First-principles data

## GeClBr (space group C2/m)
LDA results
theoretical smallest direct gap: 2.333 eV

## cubic GaYO3 (space group #221)
HSE06 results
theoretical smallest direct gap: 5.017 eV

## CuLi2IrH6 (space group P-3m1), on the lattice of NaLi2IrH6
HSE06 results
theoretical smallest direct gap: 3.781 eV

## triclinic C18H16N2O4 (space group #2), under biaxial strain of -3% in the (100) plane
mBEEF results
theoretical smallest direct gap: 2.970 eV

## SrCaTi4O10 (space group P1)
HSE06 results
theoretical smallest direct gap: 4.763 eV

## BaAg2SiS3Se (space group Cmm2)
PBEsol results
theoretical smallest direct gap: 0.621 eV

## rhombohedral HfLa2MgO6 (space group #146)
DD-r2SCANH results
theoretical smallest direct gap: 7.268 eV
median energy of the optical transitions: 11.26 eV

## rhombohedral Pd2TiZrSi2 (space group #160)
LDA results
theoretical smallest direct gap: 1.213 eV

## monoclinic CdAg2GeSe3Te (space group #8), uniaxial ε_[100] = +1%, ε⊥ = 0
r2SCAN results
remark: doubtful: the gap is so narrow that the bands may be crossed or inverted
theoretical smallest direct gap: 0.108 eV

## trigonal TiNa2F6 (space group #162), lattice parameters set to Ag2TiF6 values
HSE06 results
theoretical smallest direct gap: 7.008 eV

## hexagonal BP (space group #194), under biaxial strain of +0.75% in the (0001) plane
HSE06 results
theoretical smallest direct gap: 1.357 eV
hole mass (harmonic mean over directions): 0.379 m_e
lab value: BP (F-43m): smallest direct gap 4.25 eV (film, photo- and electroreflectance)

## trigonal Al6NP4As (space group #156)
PBEsol results
theoretical smallest direct gap: 0.183 eV

## AgCN (space group R3m), -1% biaxial strain in the (11-20) plane
evGW0@r2SCAN results
theoretical smallest direct gap: 6.463 eV

## HfSn2ZrSe8 (space group P3m1)
HSE06 results
theoretical smallest direct gap: 1.658 eV

## orthorhombic VInO4 (space group #63), 10 GPa
HSE06 results
theoretical smallest direct gap: 4.787 eV

## trigonal IrLi2AgH6 (space group #164), under biaxial strain of -0.5% in the (0001) plane
AM05 results
theoretical smallest direct gap: 2.476 eV

## orthorhombic ordered Sn0.5Ge0.5O2 (space group #65), under biaxial strain of -1.2% in the (100) plane
GW (G0W0@HSE06) results
theoretical smallest direct gap: 4.018 eV

## orthorhombic CH3Cl (space group #36)
HSE06+D3 results
theoretical smallest direct gap: 7.266 eV

## trigonal HgCsSbCl6 (space group #149)
GW (G0W0@HSE06) results
theoretical smallest direct gap: 4.926 eV

## calcite-type InBO3, uniaxial ε_[1-100] = +2%, ε⊥ = 0
LDA results
theoretical smallest direct gap: 3.093 eV

## MgS (space group Cmcm)
HSE06 results
theoretical smallest direct gap: 4.207 eV

## Pb2MgZnSe4 (space group Pm)
MS2 results
theoretical smallest direct gap: 2.006 eV

## CTe2 (space group Pbcn), +2.4% biaxial strain in the (001) plane
rVV10 results
theoretical smallest direct gap: 0.870 eV

## Zr3N4 (space group Pnma)
HSE06 results
theoretical smallest direct gap: 2.018 eV
lab value: Zr3N4 (cubic Th3P4 type, I-43d): band gap 1.6 eV (direct; spectroscopy combined with theory, soft X-ray spectroscopy)